[DFT (LDA)] Ge1 S1 Se1 (#156), two-dimensional (2D) nanosheet, 2-layer slab (remark: doubtful): work function Φ = 6.26 eV
[DFT (LDA)] Cl2 O1 Ru1 (#71), two-dimensional (2D) nanosheet, 1 ML: D(E) averaged from about 0.2 eV below to about 0.2 eV above EF = 0.250 states/eV per atom
[vdW-DF-cx] FeCo3, (001) film, about 8 Å thick ({111} on the underlying cubic axes), with Cu for the outermost Fe: net spin moment = 1.20 μ_B/atom
[DFT (r2SCAN)] Al1 In1 (#123): D(E) averaged from about 0.4 eV below to about 0.4 eV above EF = 0.412 states/eV per atom
[DFT (r2SCAN)] Ga1 In3 N2 Sb2 (#6) (remark: doubtful: it includes the strain energy of another functional's geometry): In3GaN4–In3GaSb4 mixing energy (Pm endmembers as reference) = 218.6 meV atom⁻¹
[revPBE] O4 S4 Ti3 Zr1 (#8): computed band-gap energy = 1.08 eV
[PBE+D3(BJ)] Bi2 S3 Sb2 Se1 Te2 (#6): average electron effective mass = 0.15 m₀
[PBE+D3(BJ)] Mo1 Se1 Te7 W3 (#6), two-dimensional (2D) nanosheet, 2-layer slab: D(E) averaged from about 0.2 eV below to about 0.2 eV above EF = 0.250 states/eV per atom
[LAK] Al2 As2 Ga1 P1(100) (#44), 8.0 Å thick layer: ionization potential (IP) = 5.74 eV
[PBE+D3(BJ)] Se2 Ta1 (#194): lattice constant a = 3.425 angstrom, cell length c = 12.70 angstrom [experimental value: a = 3.437, c = 12.8 Å (powder XRD)]
[DFT (LDA)] Fe1 Li6 N4 Ni1 (#23): D(E) averaged from about 0.4 eV below to about 0.4 eV above EF = 0.335 states/eV per atom, spin polarization P close to the Fermi level = 18.32 %, maximum local spin moment = 0.897 Bohr magnetons
[DFT (r2SCAN)] TaNbVN3 (Amm2), C substituting for N (next to 2 Ta and 4 V), 16.7% C: lattice constant a = 2.811 angstrom, b-axis length = 2.905 angstrom, cell length c = 15.02 angstrom, avg. dopant–NN distance (6 neighbors) = 2.167 angstrom, ΔV/V (per-atom volumes) = 0.798 %
[HSE06@PBE] KAuF4 (I4/mcm), Cl substituting for F, 1 in 16: computed ε(lowest unoccupied) − ε(highest occupied) = 3.825 eV
[DFT (PBE)] Na2 Te1(010) (#62), 9.6 Å thick layer: CBM depth below vacuum = 2.58 eV
[DFT (LDA)] Al3 Cu1 (#166): computed band-gap energy = 0.00 eV
[DFT (LDA)] SnS (Pnma), (010) surface, 8.1 Å film: CBM depth below vacuum = 4.31 eV [experimental value: SnS (Pnma): electron affinity = 3.65 eV (single crystal, 300 K, XPS and IPES)]